DFT results

compound  symmetry  case  observed  functional  remark  result
BaLa₂Nb₂O₉  No. 139  under uniaxial strain of +1% in the [100] direction  -  PET-MAD-S 1.6+D3(BJ) (machine-learned potential)  -  volume 14.0 Å³ per atom
RuNiCo₄  No. 12  -  -  SevenNet-l3i5 (machine-learned potential)  -  lowest optical phonon at the zone centre (negative if imaginary) -74.71 cm⁻¹
Cd₈S₅Se₂Te  No. 156  -  -  HSE06  -  density 5.075 g/cm³; mean distance to the nearest neighbour 2.586 Å; lattice constant a 4.265 Å; lattice constant c 27.94 Å; mean distance from the Cd site to its 4 nearest neighbours 2.617 Å
CuScTe₂  No. 115  -  -  r2SCAN+D3(BJ)  -  hole mass (harmonic mean over directions) 0.616 m_e; shear modulus (Hill average) 12.89 GPa; Young's modulus (Hill average) 32.11 GPa; Poisson's ratio (Hill average) 0.246
In5GaNAs5  Cm  at 4 GPa  -  r2SCAN  -  longest distance from In to its first shell of neighbours 2.665 Å; change in volume -5.348 %
Al₃Te₂Se₂  No. 12  -  -  WC  -  density of states within about 0.2 eV of the Fermi level 0.214 states/eV per atom
Ir₃Au₅  No. 123  lattice fixed to that of Ir₃Rh₅  -  vdW-DF-C09  -  density of states within about 0.2 eV of the Fermi level 1.050 states/eV per atom
NbSBr₂  No. 5  -  -  TASK  -  calculated smallest direct gap 1.332 eV
Ca₂Rh₃Zn  No. 166  under uniaxial strain of -1% in the [0001] direction  -  r2SCAN  -  mean transverse strain 0.256 %
Pb₂Ta₂O₇  No. 12  -  -  HSE06  -  calculated smallest direct gap 4.304 eV
LiAlSe₂  No. 25  -  -  HSE06  -  onset of strong absorption (10 per μm) 4.910 eV; reflectance at 589 nm 14.48 %; refractive index at 589 nm 2.229; extinction coefficient at 589 nm 0.000; refractive index at 193 nm 2.708; extinction coefficient at 193 nm 1.438
Ag2Sn3Pb  Pn-3m  -  -  r2SCAN  doubtful  density of states within about 0.4 eV of the Fermi level 0.566 states/eV per atom
In3AlNSb3  P3m1  -  -  MACE-MPA-0 (machine-learned potential)  -  formation energy 0.12 eV per atom
TiZrVTe₆  No. 8  +1.6% (001) biaxial strain  -  r2SCAN  -  magnetic moment 0.20 μB per atom
NpO₂F₂  No. 166  -  -  rVV10  -  lowest optical phonon at the zone centre (negative if imaginary) 83.59 cm⁻¹
RuNi₆Cu₅  No. 71  -  -  TM  doubtful: it includes the strain energy of another functional's geometry  formation energy 0.08 eV per atom
Fe₆Cu₃PdMn₂  No. 123  -  -  PET-OMat-S (machine-learned potential)  -  lowest optical phonon at the zone centre (negative if imaginary) 54.58 cm⁻¹
Ga2Al4P3Sb3  P-4m2  P-4m2 order with 44% unlike pairs  -  HSE06  -  formation energy -0.38 eV per atom
C6N4  Pm-3m  -  -  PET-OMat-S+D3(BJ) (machine-learned potential)  -  volume 6.5 Å³ per atom
Lu₃CuO₆  No. 2  under uniaxial strain of +1.5% in the [010] direction  -  PBEsol  -  volume 12.2 Å³ per atom
CsPo  No. 55  +1% (001) biaxial strain  -  TASK  -  hole mass (harmonic mean over directions) 0.762 m_e
CClN  No. 107  at 4 GPa  -  HISS  -  calculated band gap 6.60 eV
LaNiSb  No. 194  -  -  r2SCAN  -  calculated band gap 0.00 eV
CrGaB2O6  R-3  -  -  PBEsol+SOC  -  magnetic moment 0.30 μB per atom
Ni₃AgIn₄  No. 229  -  -  PBEsol  -  volume 16.0 Å³ per atom
B₇As₃Sb₄  No. 146  -  -  PET-MAD-S 1.6 (machine-learned potential)  -  volume 16.1 Å³ per atom
MgSnB₄  No. 191  -  -  PET-MAD-S 1.6 (machine-learned potential)  -  shear modulus (Hill average) 103.0 GPa; Young's modulus (Hill average) 248.4 GPa; elastic constant C11 414.5 GPa; elastic constant C12 69.23 GPa; elastic constant C13 51.20 GPa; elastic constant C33 185.9 GPa
D022 NbAl₃  -  +1% (110) biaxial strain  -  PBEsol  -  volume 15.9 Å³ per atom
TlKIn₂O₂  No. 8  at 8 GPa  -  MGGAC  -  density of states within about 0.2 eV of the Fermi level 0.110 states/eV per atom
Ba5B3O9F  Cm  -  Ba5B3O9F (orthorhombic, Sr5(BO3)3F type, Pnma): optical gap 5.42 eV (single crystal, 80 K, optical absorption)  HSE06  -  calculated band gap 5.22 eV
YFeB  No. 129  at 16 GPa  -  PBEsol  -  volume 12.7 Å³ per atom
Hg9Li  Pmmm  -  -  PBEsol  -  density 13.38 g/cm³; mean distance to the nearest neighbour 3.074 Å; lattice constant a 3.534 Å; lattice constant b 3.852 Å; lattice constant c 16.52 Å; mean distance from the Hg site to its 12 nearest neighbours 3.211 Å